DFT results

When Al4NP3 in R3m (lattice fixed to that of Ga4NP3) is calculated with PBE, the mean distance to the nearest neighbour is 2.215 Å and the mean distance from the Al site to its first shell of neighbours is 2.286 Å.

We ran PET-OMAD-S+D3(BJ) (machine-learned potential) on GaAl6N7 in R3m ((0001) biaxial strain, ε = +1.5%) and found that its energy relative to the unstrained cell is 6.608 meV/atom and its mean in-plane stress, positive in tension is 6.643 GPa.

We ran PBE on GeSi2N4 in Pm (+1% uniaxial strain parallel to [010]) and found that its calculated band gap is 3.73 eV.

When KNa4CrO4 in Pmn2_1 is calculated with r2SCAN, the largest spin moment on one atom is 2.740 μB.

We ran rev-vdW-DF2 on WMo3Te8 in Imm2 (+2.4% uniaxial strain along [010]) and found that its calculated band gap is 0.79 eV.

When wurtz-stannite AgCd2GaS4 is calculated with SCAN (remark: doubtful: it includes the strain energy of another functional's geometry), the energy of formation is -0.69 eV/atom.

We ran r2SCAN on ordered BaZr0.5Ti0.5O3 in P4/mmm (initialized in orthorhombic Pmm2) (remark: doubtful: it includes the strain energy of another functional's geometry) and found that its energy of formation is -3.51 eV/atom.

When Ga3B2P3Sb2 in R3m (at 4 gigapascals) is calculated with PBE, the density of states within about 0.2 eV of the Fermi level is 0.117 states/eV per atom.

We ran PBE on In3AlSb2P2 in Amm2 and found that its density is 4.750 g/cm³, its mean distance to the nearest neighbour is 2.595 Å, its lattice constant a is 4.391 Å, its lattice constant b is 8.685 Å, its lattice constant c is 12.41 Å and its mean distance from the Sb site to its 4 nearest neighbours is 2.778 Å.

We ran rev-vdW-DF2 on CrPI in P-6m2 and found that its density of states within about 0.2 eV of the Fermi level is 0.625 states/eV per atom, its spin polarisation near the Fermi level is 58.29 % and its largest spin moment on one atom is 3.573 μB.

When ordered Ge0.5Sn0.5S1.5Se0.5 in P3m1 is calculated with r2SCAN+D3(BJ), the density is 4.600 g/cm³, the mean distance to the nearest neighbour is 2.521 Å, the lattice constant a is 3.580 Å, the lattice constant c is 11.92 Å and the mean distance from the Ge site to its 6 nearest neighbours is 2.460 Å.

When rock-salt SiC is calculated with PBEsol, the density is 4.053 g/cm³, the mean distance to the nearest neighbour is 2.018 Å, the lattice constant a is 4.035 Å and the shortest distance from Si to another atom is 2.018 Å. When SiC (phase not stated) is measured, the density is 3.17 g/cm³ (298 K, synthetic).

When BAlP2 in R3m is calculated with PBEsol, the mean electron mass is 0.32 m_e.

When Zn2SSe in P3m1 (+1.5% uniaxial strain along [11-20], other dimensions held) is calculated with PBE, the energy relative to the unstrained cell is 1.420 meV/atom and the uniaxial stress, positive in tension is 1.516 GPa.

When NaInSe2 in R-3m is calculated with LDA, the volume is 23.1 Å³/atom. When it is measured, the volume is 23.79 Å³/atom (diffraction).

We ran PET-OMat-S (machine-learned potential) on Hf2TiVO8 in Pm and found that its bulk modulus is 90 GPa.

We ran PBEsol on ScAlN2 in R-3m and found that its shear modulus (Hill average) is 160.3 GPa, its Young's modulus (Hill average) is 391.2 GPa, its elastic constant C11 is 474.9 GPa, its elastic constant C12 is 127.6 GPa and its elastic constant C13 is 95.18 GPa.

We ran PET-MAD-S 1.6 (machine-learned potential) on Sn2Pb4C3Ge3 in P3m1 (remark: doubtful: it relaxed to a cell whose proportions differ from the given one's by over 8%) and found that its volume is 23.5 Å³/atom.

We ran r2SCAN on Nb2Mo2Se5Te3 in Pm and found that its density of states within about 0.4 eV of the Fermi level is 0.376 states/eV per atom.

When VAu4 in I4/m is calculated with PBE, the volume is 17.2 Å³/atom.

When Zr4CAs4 in I4/mmm (at 1.5 gigapascals) is calculated with PBEsol, the lattice constant a is 4.617 Å, the lattice constant c is 21.30 Å, the density is 4.949 g/cm³, the mean distance to the nearest neighbour is 2.487 Å, the shortest distance from As to its first shell of neighbours is 2.571 Å and the longest distance from As to its first shell of neighbours is 2.813 Å.

When PbReS2Se2 in P3m1 is calculated with LDA (remark: doubtful: it includes the strain energy of another functional's geometry), the energy of formation is -0.01 eV/atom.

We ran LDA on GaAl2As3 in Cm (Cm configuration, 44% heteroatomic pairs) (remark: doubtful: it includes the strain energy of another functional's geometry) and found that its energy relative to the Cm order with 39% unlike pairs is 0.337 meV/atom.

We ran MACE-MPA-0 (machine-learned potential) on Pb2TiSnO6 in P4/mmm (remark: without LO-TO splitting) and found that its top optical phonon is 725 cm-1.

We ran PBEsol on MnPtNi6 in Fm-3m (-0.75% uniaxial strain parallel to [001]) and found that its volume is 11.3 Å³/atom.

We ran EAM (force field) on Ni5Pd in P-3m1 and found that its bulk modulus is 149 GPa.

We ran PBEsol on CaZn3O4 in Cm and found that its density is 4.776 g/cm³, its mean distance to the nearest neighbour is 1.995 Å, its lattice constant a is 12.13 Å, its lattice constant b is 3.373 Å, its lattice constant c is 5.772 Å and its β of the conventional cell is 117.8 °.

We ran vdW-DF2 on Ti3VB4 in Pm and found that its energy of formation is -0.71 eV/atom.

We ran SevenNet-0 (machine-learned potential) on NaI in Fm-3m (at 4 gigapascals) and found that its volume is 28.7 Å³/atom. As measured, NaI (Fm-3m) at ambient pressure has a volume of 33.90 Å³/atom (diffraction).

When ordered Sn0.5Ge0.25Si0.25 in P-4m2 (at 6 gigapascals) is calculated with r2SCAN+SOC, the volume is 25.8 Å³/atom.

We ran PET-MAD-S 1.6 (machine-learned potential) on Ge3Si3C in Cm (+2% uniaxial strain parallel to [001]) and found that its volume is 18.2 Å³/atom.

When ordered Sr0.5Ca1.5FeO3 in Cm is calculated with PBE+U, the net moment is 0.00 μB/atom.